Computed values

- MoY₂O₆ in No. 12: HSE06 hybrid DFT calculated E_gap 2.8 eV
- Fe₂Na₃O₄ in No. 20, transition: Curie: r²SCAN fit to orders, Monte Carlo Curie point from a fit to magnetic orderings 453 K
- Nb₃C₂N in No. 193: r2SCAN meta-GGA formation energy per atom -0.8 eV atom⁻¹
- TiMo2C2 in R-3m: DFT (PBEsol) D_calc 7.80 g/cm3, DOS at EF 0.58 per eV per atom
- Mn₂MgLiTe₄ in No. 82: DFT (PBE) formation energy per atom -0.4 eV atom⁻¹
- Ta₂Sn₃Hf₂O₁₂ in No. 160: r²SCAN+rVV10 V/N 14 Å³ per atom
- Sr₃AsF₃ in No. 221: GW (G₀W₀@r²SCAN) calculated E_gap 3.6 eV
- Sr₃SiO in No. 62: r²SCAN+rVV10 V/N 25 Å³ per atom [observed: volume 25.54 Å³/atom (diffraction)]
- BaPtB₂O₆ in No. 148: HSE06 hybrid DFT calculated E_gap 4.0 eV
- LiKTe in No. 129: HSEsol calculated smallest valence-to-conduction band separation at the same k-point 3.30 eV, D_calc 3.31 g/cm3, ΔE vs. competing phases -59 meV per atom
- InAgI₄ in No. 5: DFT (PBE) magnetic moment 0.0 μB per atom
- TiSrF₄ in No. 141: r2SCAN meta-GGA magnetic moment 0.3 μB per atom
- CuLiO in No. 139: DD-r²SCANH with spin-orbit coupling calculated E_gap 2.7 eV
- orthorhombic NiMnGe in No. 62: r2SCAN meta-GGA elastic shear modulus 53 GPa, Young's modulus (Y) 138 GPa
- B₃AsS₆ in No. 146: r2SCAN meta-GGA D_calc 1.74 g/cm3, crystal binding energy relative to isolated atoms 4.31 eV atom⁻¹
- IrAgRb₂Cl₆ in No. 225: DD-r²SCANH with spin-orbit coupling bandgap difference (lowest direct − fundamental, DD-r2SCANH) 0.00 eV